Calculated properties

formula & space group & system & experimental value & theory & remark & result \\
\hline
ω-Ta & P6/mmm & - & - & EAM (force field) & - & lowest zone-centre optic mode frequency (negative when imaginary) -104.8 cm^-1 \\
CsInCl3 & Fm-3m & - & CsInCl3 (charge-ordered distorted double perovskite, I4/m): optical gap 2.9 eV (300 K, optical absorbance in diamond anvil cell) & HSE06 & - & computed E_g^dir 2.594 eV \\
InGa3P2Bi2 & P-4m2 & - & - & PBEsol & without LO-TO splitting & ω_max(Γ) 303 cm^-1 \\
Ti2Si & P4/nmm & - & - & WC & doubtful: it includes the strain energy of another functional's geometry & energy difference ΔE with respect to the P-62m phase 53.38 meV per atom \\
ZrMo2O8 & C2/c & - & - & OFR2 & - & computed energy gap 2.98 eV \\
HfTi2AlB & P4/mmm & on the lattice of HfTi2InB & - & PBEsol & - & density of electronic states g(E) within roughly 0.2 eV on either side of the Fermi level 0.602 states/eV per atom \\
ZnN6 & P21/c & - & - & HSE06+D3(BJ) & - & average volume per atom 13.9 A^3/atom \\
corundum-type V2O3 & - & - & - & PBEsol+DMFT & - & largest long-lived d-shell local moment in the paramagnetic state 1.614 μ_B; largest equal-time local magnetic moment of any d shell 2.057 μ_B; quasiparticle mass renormalization 4.808 \\
Hf2ZrRh & P4/mmm & +1.6% uniaxial strain along [110] & - & HSE06 & - & density of electronic states g(E) within roughly 0.2 eV on either side of the Fermi level 0.702 states/eV per atom; Fermi-surface average of v_F 4.192 10⁵ m/s; total energy per atom referenced to zero strain 2.607 meV per atom; σ_uniaxial (tensile > 0) 2.518 GPa \\
ScNiAs & F-43m & - & - & r2SCAN & - & computed E_g^dir 1.346 eV \\
Ba2LaSbO6 & Fm-3m & on the lattice of Ba2HoSbO6 & - & r2SCAN & - & lowest zone-centre optic mode frequency (negative when imaginary) -139.4 cm^-1 \\
Bi3SbSe2Te4 & R3m & -1.5% uniaxial strain along [1-100] & - & r2SCAN+D3(BJ) & - & a 4.241 angstrom; c 61.20 angstrom; ρ 7.335 g/cc; average nearest-neighbour interatomic distance 2.987 angstrom; shortest Bi–X distance (X in the first shell) 2.869 angstrom; longest Bi–X distance (X = first-shell neighbor) 3.261 angstrom \\
AgSn3 & P4/mmm & - & - & PBEsol+D3(BJ) & - & density of electronic states g(E) within roughly 0.2 eV on either side of the Fermi level 0.452 states/eV per atom; Fermi-surface average of v_F 10.17 10⁵ m/s \\
Sr2Sc3InO8 & Cm & - & - & PBEsol & without LO-TO splitting & ω_max(Γ) 649 cm^-1 \\
BaAu2P4 & I4/mmm & - & - & r2SCAN & - & density of electronic states g(E) within roughly 0.2 eV on either side of the Fermi level 0.346 states/eV per atom \\
MgPtCuGa & F-43m & - & - & MACE-MPA-0 (machine-learned potential) & - & average volume per atom 14.8 A^3/atom \\
L12 CoPt3 & - & - & ordered moment 1.64 μB (Cu3Au type, for Co, atomically ordered) & WC & - & density of electronic states g(E) within roughly 0.2 eV on either side of the Fermi level 1.392 states/eV per atom; Fermi-surface average of v_F 3.020 10⁵ m/s; near-E_F spin polarization -45.21 %; maximum local spin moment 1.957 μ_B \\
Hf3TaNi2 & Fmm2 & - & - & PBEsol & - & density of electronic states g(E) within roughly 0.2 eV on either side of the Fermi level 0.865 states/eV per atom; G_VRH 38.97 GPa; Young's modulus (Voigt–Reuss–Hill average) 108.3 GPa; isotropically averaged Drude plasma energy 2.986 eV; directionally averaged resistivity–mean free path product 16.68 10⁻¹⁶ Ω m²; Poisson's ratio from the Hill-averaged bulk and shear moduli 0.390 \\
La2PtGe3 & Imm2 & on the lattice of La2PtSi3 & - & HSE06 & - & computed energy gap 0.00 eV \\
MgLaAg2Cu2 & P-3m1 & on the lattice of MgLaAg2Zn2 & - & HSE06 & - & lowest zone-centre optic mode frequency (negative when imaginary) 54.94 cm^-1 \\
Sc2Cu3Zn & P-3m1 & - & - & HSE06 & - & lowest zone-centre optic mode frequency (negative when imaginary) 74.09 cm^-1 \\
Sr2AgCuAs2 & P-6m2 & - & - & r2SCAN0 & - & computed E_g^dir 1.541 eV \\
In2AlP2Sb & P3m1 & on the lattice of In2GaP2Sb & - & PET-OMat-S (machine-learned potential) & without LO-TO splitting & ω_max(Γ) 325 cm^-1 \\
GaBrI2 & C2/m & - & - & HSE06+D3 & - & average volume per atom 44.2 A^3/atom \\